Simulation summary

Ni15O16 (P-1) by r2SCAN meta-GGA => largest local moment 1.59 μ_B, magnetisation μ$_{0M}$ 0.00 T, modulus of the electron spin polarization P(E$_{F}$) 0.00 %, E(lowest non-FM order) − E(FM) -112 meV per magnetic atom
FeZn3 (R-3m) by r2SCAN meta-GGA => largest local moment 2.73 μ_B, magnetisation μ$_{0M}$ 0.11 T, modulus of the electron spin polarization P(E$_{F}$) 1 %, E(lowest non-FM order) − E(FM) -25 meV per magnetic atom
Al3 Be1 Sc2 (P6$_{3}$/mmc) by r2SCAN meta-GGA (remark: the magnetic order is undecided) => largest local moment 0.16 μ_B, magnetisation μ$_{0M}$ 0.07 T, modulus of the electron spin polarization P(E$_{F}$) 18 %, E(lowest non-FM order) − E(FM) 0.0 meV per magnetic atom
O6 Pt2 V1 (C2/m) by r2SCAN+U (remark: the magnetic order is undecided) => largest local moment 0.84 μ_B, magnetisation μ$_{0M}$ 0.00 T, E(lowest non-FM order) − E(FM) -1 meV per magnetic atom
B4 H1 Mn4 (Pmm2) by r2SCAN meta-GGA (remark: the magnetic order is undecided) => largest local moment 2.30 μ_B, magnetisation μ$_{0M}$ 1.51 T, modulus of the electron spin polarization P(E$_{F}$) 23 %, E(lowest non-FM order) − E(FM) 3 meV per magnetic atom
Co3Ti15N11 (P4/mmm) by r2SCAN meta-GGA (remark: the magnetic order is undecided) => largest local moment 1.44 μ_B, magnetisation μ$_{0M}$ 0.12 T, modulus of the electron spin polarization P(E$_{F}$) 24 %, E(lowest non-FM order) − E(FM) 0.0 meV per magnetic atom
VO$_{2}$(M1) (P2$_{1}$/c) by r2SCAN meta-GGA => largest local moment 0.86 μ_B, magnetisation μ$_{0M}$ 0.40 T, modulus of the electron spin polarization P(E$_{F}$) 100 %, E(lowest non-FM order) − E(FM) 55 meV per magnetic atom
Ca1 Cu2 O3 (Pmma) by r2SCAN+U => largest local moment 0.63 μ_B, magnetisation μ$_{0M}$ 0.00 T, E(lowest non-FM order) − E(FM) -138.5 meV per magnetic atom; vs experiment: Ca1 Cu2 O3 (Pmmn): ordered moment = 0.2 μB (for Cu)
Al1 I2 La2 (P$\bar{3}$m1) by r2SCAN meta-GGA => largest local moment 0.26 μ_B, magnetisation μ$_{0M}$ 0.00 T, modulus of the electron spin polarization P(E$_{F}$) 0.00 %, E(lowest non-FM order) − E(FM) -9.1 meV per magnetic atom
Al1 Mn1 O5 Tl1 (Pbam) by r2SCAN+U => largest local moment 2.58 μ_B, magnetisation μ$_{0M}$ 0.00 T, E(lowest non-FM order) − E(FM) -9 meV per magnetic atom
Fe3 Na4 O16 P4 Sr1 (Pm) by r2SCAN+U (remark: the magnetic order is undecided) => largest local moment 3.42 μ_B, magnetisation μ$_{0M}$ 0.14 T, E(lowest non-FM order) − E(FM) -2 meV per magnetic atom
NiCrO2 (C2/m) by r2SCAN meta-GGA => largest local moment 2.41 μ_B, magnetisation μ$_{0M}$ 0.00 T, E(lowest non-FM order) − E(FM) -31 meV per magnetic atom